Crystal; Space group; Case; Method; Remark; Result; lab value
cubic Cu3SbSe4; P-43m; -; PBEsol; "doubtful; metallic, and in good metals electrons carry most of the heat; the lattice part leaves out scattering by electrons, so may be too high"; "mean phonon thermal conductivity κ_ph at a temperature of 300 K 4.432 W/(m K); orientation-averaged phonon thermal conductivity at 300 K for isotopically pure material 4.466 W/(m K)"; Cu3SbSe4 (I-42m): thermal conductivity = 3.11 W/(m K) (polycrystal, 300 K, laser flash)
tetragonal MgZn3O4; P-4m2; -; PET-OMat-S (machine-learned potential); -; "mean phonon thermal conductivity κ_ph at a temperature of 300 K 29.70 W/(m K); 300 K lattice thermal conductivity (LTC) transverse to the c axis 30.79 W/(m K); κ_L along the c axis at 300 K 27.54 W/(m K); orientation-averaged phonon thermal conductivity at 300 K for isotopically pure material 31.81 W/(m K)"; -
cubic iridium triantimonide; Im-3; -; PET-MAD-S 1.6 (machine-learned potential); -; "mean phonon thermal conductivity κ_ph at a temperature of 300 K 13.07 W/(m K); orientation-averaged phonon thermal conductivity at 300 K for isotopically pure material 13.17 W/(m K)"; thermal conductivity = 8.91 W/(m K) (300 K)
rhombohedral In4GaAs5; R3m; -; PET-MAD-S 1.6 (machine-learned potential); -; "mean phonon thermal conductivity κ_ph at a temperature of 300 K 15.22 W/(m K); 300 K lattice thermal conductivity (LTC) transverse to the c axis 16.22 W/(m K); orientation-averaged phonon thermal conductivity at 300 K for isotopically pure material 15.26 W/(m K)"; -
trigonal InAlPAs; P3m1; at 2 gigapascals; PET-MAD-S 1.6 (machine-learned potential); -; "mean phonon thermal conductivity κ_ph at a temperature of 300 K 34.51 W/(m K); 300 K lattice thermal conductivity (LTC) transverse to the c axis 37.06 W/(m K); κ_L along the c axis at 300 K 29.42 W/(m K); orientation-averaged phonon thermal conductivity at 300 K for isotopically pure material 34.60 W/(m K)"; -
orthorhombic hafnium(IV) oxide; Pca21; -; PET-OMAD-S (machine-learned potential); -; "mean phonon thermal conductivity κ_ph at a temperature of 300 K 10.39 W/(m K); orientation-averaged phonon thermal conductivity at 300 K for isotopically pure material 10.42 W/(m K)"; HfO2 (monoclinic, P21/c): thermal conductivity = 1.67 W/(m K) (311 K)
tetragonal SnSi2; I-4m2; -; r2SCAN; doubtful: two programs disagree under PBEsol; "mean phonon thermal conductivity κ_ph at a temperature of 300 K 49.26 W/(m K); 300 K lattice thermal conductivity (LTC) transverse to the c axis 54.37 W/(m K); orientation-averaged phonon thermal conductivity at 300 K for isotopically pure material 55.50 W/(m K)"; -
tetragonal cadmium tin diarsenide; P-4m2; under biaxial strain of +1.2% in the (001) plane; PET-OMat-S (machine-learned potential); -; "mean phonon thermal conductivity κ_ph at a temperature of 300 K 7.510 W/(m K); 300 K lattice thermal conductivity (LTC) transverse to the c axis 7.936 W/(m K); κ_L along the c axis at 300 K 6.659 W/(m K); orientation-averaged phonon thermal conductivity at 300 K for isotopically pure material 7.673 W/(m K)"; "unstrained CdSnAs2 (I-42d): thermal conductivity = 4 W/(m K) (298 K); unstrained CdSnAs2 (chalcopyrite, I-42d): thermal conductivity = 4 W/(m K) (300 K)"